With r²SCAN, we obtain for a (100) thin film of NbMnGe₄ (about 8 Å thick ({001} on the underlying tetragonal axes)) (remark: doubtful) a work function Φ of 4.56 eV.
Calculations on the point defect C_N in hexagonal ordered Ta₀.₅Nb₀.₅N (space group P-6, no. 174) (5.56% C) with PBE yield a density of states N(E) averaged over approximately EF ± 0.4 eV of 0.100 states/eV per atom.
Calculations on the trigonal ordered CdS₀.₅Se₀.₅ (11-20) surface (space group P3m1, no. 156) (8.6 Å film) with revTPSS yield a computed direct band gap of 1.863 eV.
With PBE, we obtain for the tetragonal NiIr (110) surface (space group P4/mmm, no. 123) (15.1 Å film) a work function Φ of 5.24 eV.
With PET-OMat-S (machine-learned potential), we obtain for monoclinic Pt₃CoSi₄ (space group Cm, no. 8) an enthalpy of formation of -0.64 eV atom⁻¹.
Measurements on NaBr (Fm-3m) find an electron affinity of 0.4 eV (experimental parameter quoted from the review by Poole et al.). With HSE06, we obtain for the rock-salt NaBr (110) surface (space group Fm-3m, no. 225) (8.4 Å film) an electron affinity χ of 2.02 eV.
With PET-OMat-S (machine-learned potential), we obtain for the (001) surface of CrB-type BaPb (space group Cmcm) (7.2 Å film) a surface energy of 0.42 J m-2.
With HSE06, we obtain for the point defect Sb_W in hexagonal ordered W₀.₅Mo₀.₅Se₂ (space group P-6m2, no. 187) (under +2.4% of biaxial strain in the (0001) plane, 1 in 4) a total spin moment ms of the cell of 1 μB and a maximum local spin moment of 0.311 μB.
With rVV10, we obtain for the point defect P_As× in monoclinic CrPAs (space group C2/m, no. 12) (36-atom cell, from the pure elements) (remark: doubtful: it includes the strain energy of another functional's geometry) a defect formation enthalpy ΔHf of -0.62 eV.
With r²SCAN, we obtain for the (001) surface of cubic CsO4Cl (space group F-43m) (16.2 Å film) an electron affinity χ of 1.16 eV.
With WC, we obtain for the point defect V_As× (site 1 of 5) in rhombohedral ordered In₀.₈Ga₀.₂As (space group R3m, no. 160) (30-atom cell) (remark: doubtful: the moment doesn't fit the electron count, so bands are partly filled on this k-mesh) a total spin moment ms of the cell of 0.582 μB and a maximum local spin moment of 0.099 μB.
Calculations on the point defect S_N (site 2 of 2) in monoclinic ScAl₅N₆ (space group C2/m, no. 12) (1 in 18) with PET-OMat-S (machine-learned potential) yield a substitution energy E_sub of 3.56 eV.
With PBEsol, we obtain for a neutral N vacancy (next to 6 Nb) in Nb2WCN2 (space group P3m1) (24-atom cell, from the pure elements) a defect formation enthalpy ΔHf of 4.66 eV.
With MACE-MPA-0 (machine-learned potential), we obtain for rhombohedral Fe₂ScIn₃S₈ (space group R-3m, no. 166) a volume of 21.5 Å3/atom.
Calculations on a neutral Zr vacancy in ZrAs2 (space group Pnma) (24-atom cell) with r²SCAN yield a density of states N(E) averaged over approximately EF ± 0.4 eV of 0.302 states/eV per atom.
With PBE, we obtain for the point defect Mo_Nb× in trigonal NbMoSSe₃ (space group P3m1, no. 156) (24-atom cell) (remark: doubtful) a density of states N(E) averaged over approximately EF ± 0.4 eV of 0.321 states/eV per atom.
With PBEsol, we obtain for triclinic PtAuSn₆Ge₂ (space group P1, no. 1) (remark: doubtful) a density of states N(E) averaged over approximately EF ± 0.4 eV of 0.399 states/eV per atom.
With PBE+D3(BJ), we obtain for trigonal ZrPI (space group P3m1, no. 156) a volume of 26.3 Å3/atom.
Calculations on a neutral Se vacancy in Pb2SSe (space group R-3m) (28-atom cell) with PBEsol yield an average displacement of first-nearest-neighbor atoms away from the defect site of -0.087 Å and a largest atomic shift in the host crystal of 0.095 Å.
Calculations on the point defect V_In× in trigonal ordered In₀.₂₅Al₀.₇₅N (space group P3m1, no. 156) (32-atom cell) with PBE (remark: doubtful: the moment doesn't fit the electron count, so bands are partly filled on this k-mesh) yield a computed largest Eg near the Fermi energy of 0.846 eV and a computed HOMO-LUMO gap of 0.000 eV.
Calculations on I substituting for Se in TaMoS2Se2 (space group P-6m2) (1 in 8) with PBE+D3(BJ) yield a substitution energy E_sub of 0.44 eV.
With LDA, we obtain for the (110) surface of rock-salt RbBr (space group Fm-3m) (7.3 Å film) an electron affinity χ of 1.36 eV.
With LDA, we obtain for the rhombohedral In₂NP (11-20) surface (space group R3m, no. 160) (3.8 Å film) an electron affinity χ of 3.94 eV.
Calculations on the point defect Fe_Co in monoclinic Co₂Al₃ (space group C2/m, no. 12) (16.7% Fe) with PBEsol yield an a of 8.585 Å, a cell parameter along the b axis of 2.738 Å, a c of 6.466 Å, a mean dopant-site bond length (CN = 12) of 2.583 Å and a ΔV/V (per-atom volumes) of 0.014 %.